1. H2NiO2 (space group P-3m1): r2SCAN+rVV10 (remark: without LO-TO splitting) highest zone-center phonon 3752 cm-1 [experiment: highest zone-centre phonon 3636 cm⁻¹ (beta, brucite type, powder, 300 K, FTIR transmission)]
2. tin antimonide (SnSb) (space group No. 191): DFT-r2SCAN (remark: without LO-TO splitting) highest zone-center phonon 126 cm-1
3. ordered W0.5Mo0.5Co3 (space group No. 187): SevenNet-0 (machine-learned potential) (remark: without LO-TO splitting) highest zone-center phonon 281 cm-1
4. Cu2In2S3Se (space group No. 5), ε_[010] = +1%, uniaxial: DFT-PBE (remark: without LO-TO splitting) highest zone-center phonon 290 cm-1
5. TaNb3CP3 (space group R3m): MACE-MPA-0 (machine-learned potential) (remark: without LO-TO splitting) highest zone-center phonon 501 cm-1
6. ZrSeN2S (space group No. 119): PET-MAD-S 1.6 (machine-learned potential) (remark: without LO-TO splitting) highest zone-center phonon 655 cm-1
7. CuCd5O6 (space group No. 157): MACE-MPA-0 (machine-learned potential) (remark: without LO-TO splitting) highest zone-center phonon 441 cm-1
8. scandium aluminate (ScAlO3) (space group No. 161): DFT-PBE (remark: without LO-TO splitting) highest zone-center phonon 680 cm-1
9. 2H-CuScO2 (space group P63/mmc): DFT-r2SCAN (remark: without LO-TO splitting) highest zone-center phonon 746 cm-1
10. NaMgAs (space group No. 129), under biaxial strain of +2.4% in the (001) plane: DFT-PBE (remark: without LO-TO splitting) highest zone-center phonon 291 cm-1
11. Mg2CdZnSe4 (space group Pm): PET-MAD-S 1.6 (machine-learned potential) (remark: without LO-TO splitting) highest zone-center phonon 296 cm-1
12. AuAlCr4S8 (space group No. 216): MACE-MPA-0 (machine-learned potential) (remark: without LO-TO splitting) highest zone-center phonon 375 cm-1
13. ordered Sn0.5Ge0.5O2 (space group No. 119): PET-OMAD-S (machine-learned potential) (remark: without LO-TO splitting) highest zone-center phonon 783 cm-1
14. TiNiSi (space group F-43m), +1.6% uniaxial strain along [111]: DFT-PBE (remark: without LO-TO splitting) highest zone-center phonon 327 cm-1
15. SnHfO4 (space group Cmmm): DFT (LDA) (remark: without LO-TO splitting) highest zone-center phonon 778 cm-1
16. ZrHf2SSe5 (space group No. 156): r2SCAN+rVV10 (remark: without LO-TO splitting) highest zone-center phonon 303 cm-1
17. WNb2VO8 (space group Pm): PET-OMat-S (machine-learned potential) (remark: doubtful: it relaxed to a cell whose proportions differ from the given one's by over 8%; without LO-TO splitting) highest zone-center phonon 764 cm-1
18. FePt2Ni9 (space group Cmmm): SevenNet-0 (machine-learned potential) (remark: without LO-TO splitting) highest zone-center phonon 252 cm-1
19. CuGaPCl (space group No. 160), ε_[0001] = +4.5%, uniaxial: DFT-PBE (remark: without LO-TO splitting) highest zone-center phonon 382 cm-1
20. PbSi7C8 (space group No. 156): DFT (LDA) (remark: without LO-TO splitting) highest zone-center phonon 949 cm-1
21. antimony telluride (Sb2Te3), atomically thin sheet, in-plane strain: -0.5%, biaxial: PET-OMAD-S+D3(BJ) (machine-learned potential) (remark: without LO-TO splitting) highest zone-center phonon 186 cm-1
22. 1T-nickel ditelluride (space group No. 164), under biaxial strain of +1.5% in the (10-10) plane: DFT (LDA) (remark: without LO-TO splitting) highest zone-center phonon 225 cm-1
23. zirconium silicate (ZrSiO4) (space group No. 216), under biaxial strain of -1% in the (110) plane: DFT (LDA) (remark: without LO-TO splitting) highest zone-center phonon 1071 cm-1 [experiment: unstrained ZrSiO4 (zircon, tetragonal, I41/amd): highest zone-centre phonon 1008 cm⁻¹ (Raman spectroscopy)]
24. Hf2Ta3CrC6 (space group No. 8): MACE-MPA-0 (machine-learned potential) (remark: without LO-TO splitting) highest zone-center phonon 747 cm-1